Ag1 Cu1 Ge1 Hg1 Se4 (#82), under biaxial strain of -1% in the (100) plane by PET-MAD-S 1.6+D3(BJ) (machine-learned potential) => lowest zone-center optical phonon frequency (negative if imaginary) 22.24 cm⁻¹
Si4GeSn3 (Amm2) by PBEsol (remark: without LO-TO splitting) => highest optical phonon frequency at Γ 430 cm⁻¹
Ba4N2HBr (R-3m) by r2SCAN => CBM effective mass 0.75 m0
Mg3 O5 Sr2 (#71) by r2SCAN (remark: without LO-TO splitting) => highest optical phonon frequency at Γ 605 cm⁻¹
ordered GaP0.8Sb0.2 (#44), under biaxial strain of +1% in the (100) plane by r2SCAN => atomic volume 22.1 Å^3/atom
In1 S2 Sc1 (#166) by MACE-MPA-0 (machine-learned potential) => polycrystalline shear modulus in the Voigt-Reuss-Hill approximation 22.72 GPa, E_VRH 56.89 GPa, stiffness matrix element C11 75.74 GPa, stiffness matrix element C12 18.13 GPa, stiffness matrix element C13 18.35 GPa, stiffness matrix element C33 83.31 GPa
BiAlSb2S6 (R3m) by r2SCAN+D3(BJ)-ATM => hole effective mass (harmonic mean over directions) 1.254 m0
As1 Ga4 N3 (#156), under biaxial strain of -1.5% in the (10-10) plane by r2SCAN (remark: doubtful) => energy difference ΔE with respect to the unstrained lattice 4.765 meV/atom
Co1 Ru1 Si3 V1 (#160), under 6 GPa by rev-vdW-DF2 => atomic volume 13.8 Å^3/atom
Cu5 Ni1 Sn2 (#38) by PBEsol (remark: without LO-TO splitting) => highest optical phonon frequency at Γ 230 cm⁻¹
Al1 Pt1 Ru1 Ti1 (#99) by PBEsol => atomic volume 14.2 Å^3/atom
Na4Au2PBi (Amm2) by r2SCAN => E_f -0.49 eV per atom
C4 Ca3 Fe4 La1 (#107), under biaxial strain of -1% in the (100) plane by r2SCAN (remark: without LO-TO splitting) => highest optical phonon frequency at Γ 640 cm⁻¹
LiGaS2 (I-42d), on the lattice of LiInS2 by PBEsol (remark: without LO-TO splitting) => highest optical phonon frequency at Γ 312 cm⁻¹
Al2 In1 N4 Sc1 (#115), under 2.5 GPa by r2SCAN => atomic volume 12.4 Å^3/atom
Al1 In1 S1 Te1 (#6) by PBEsol => lattice parameter a 4.690 Å, unit-cell parameter b 4.039 Å, lattice constant c 10.78 Å, mass density 4.904 g/cc, avg. NN distance rNN 2.546 Å, β (conventional cell) 90.91 °
C1 Hf1 N2 Zr2 (#107) by PBEsol (remark: without LO-TO splitting) => highest optical phonon frequency at Γ 571 cm⁻¹
Ba1 Cu1 F4 (#127) by PBE0 (remark: without LO-TO splitting) => highest optical phonon frequency at Γ 488 cm⁻¹
Cu1 O6 V2 (#2) by HSE06 => calculated energy band gap 3.50 eV
F6 Li2 Sn1 (#162) by HSE06+BSE => binding energy of the first direct exciton 2.418 eV, first bright exciton energy EX 5.771 eV, index of refraction at 589 nm (excitons included) 1.533
Ag1 C2 F6 O6 S2 (#2) by LDA => average DOS within approximately ±0.4 eV of the Fermi level 0.142 states/eV per atom
Au4 Ca1 In1 Zn1 (#119) by SevenNet-l3i5 (machine-learned potential) => polycrystalline shear modulus in the Voigt-Reuss-Hill approximation 11.62 GPa, E_VRH 33.34 GPa, stiffness matrix element C11 105.7 GPa, stiffness matrix element C12 80.65 GPa, stiffness matrix element C13 67.71 GPa, stiffness matrix element C33 125.7 GPa
Ag1 Ta2 W2 (#139) by PBEsol => lowest zone-center optical phonon frequency (negative if imaginary) 97.22 cm⁻¹
1T-HfS2 by rVV10 (remark: without LO-TO splitting) => highest optical phonon frequency at Γ 322 cm⁻¹ [expt.: highest zone-centre phonon 336 cm⁻¹ (single crystal, Raman scattering)]